At the PBEsol level, Ni2MnSb (space group Pm-3m) (-3.6% biaxial strain in the (001) plane, other dimensions held) shows a net magnetic moment μ of 1.0 μB/atom. Experiment gives unstrained Ni2MnSb (Fm-3m) a saturation moment per atom of 0.805 μB (low-temperature magnetization). At the PBEsol level, Co2FeMnNi (space group Fmm2, no. 42) (biaxially strained by +2.4% in the (001) plane, cell otherwise fixed) shows a net magnetic moment μ of 1.5 μB/atom. At the PBEsol+U level, CrHfNaTe4 (space group Cm, no. 8) (moments aligned ferromagnetically) shows a net magnetic moment μ of 0.4 μB/atom. According to PBEsol+SOC, CrRbSe2 (space group R-3m, no. 166) (two-up, two-down spin sequence) has a net magnetic moment μ of 0.0 μB/atom. At the mBEEF level, LaMn4Si4Y (space group Cmmm, no. 65) shows a net magnetic moment μ of 0.9 μB/atom. According to r2SCAN+rVV10, CoC4N2H4F2 (space group Cmmm, no. 65) (remark: not the ground state) has a net magnetic moment μ of 0.2 μB/atom. At the HSE06 level, CuAu-type NiPt ([001], [100] shear strain component = +3%) (remark: doubtful: the cells may be in different spin or electronic states, so their differences needn't come from the stated change) shows a net magnetic moment μ of 0.8 μB/atom. Measurements on unstrained NiPt (disordered, Fm-3m) find a saturation moment per atom of 0.25 μB (disordered, vibrating sample magnetometer). At the SOGGA level, BiFrMn (space group P4/nmm, no. 129) shows a net magnetic moment μ of 0.0 μB/atom. At the PBEsol level, CdMnGe (space group P4/nmm) (on the lattice of CdMnSi) shows a net magnetic moment μ of 0.0 μB/atom. According to r2SCAN, GaMn3Se8V (space group R3m, no. 160) (remark: doubtful) has a net magnetic moment μ of 0.5 μB/atom. According to PBEsol+SOC, L12 Co3Ti (space group Pm-3m, no. 221) has a net magnetic moment μ of 0.6 μB/atom. According to r2SCAN, full-Heusler Co2MnSn (under uniaxial strain of +1% in the [110] direction) has a net magnetic moment μ of 1.3 μB/atom. When unstrained Co2MnSn (Fm-3m) is measured, the saturation moment per atom is 1.27 μB. At the HISS level, Li3NpS4 (space group Pmmm, no. 47) shows a net magnetic moment μ of 0.2 μB/atom. According to HSE06, TbMnSb2 (space group P4/nmm) (+2.4% biaxial strain in the (001) plane) has a net magnetic moment μ of 1.6 μB/atom. According to PBEsol, Ba3Mn2O7 (space group Imm2, no. 44) has a net magnetic moment μ of 0.5 μB/atom. According to rev-vdW-DF2, MnS6V2 (space group C2/m, no. 12) has a net magnetic moment μ of 0.1 μB/atom.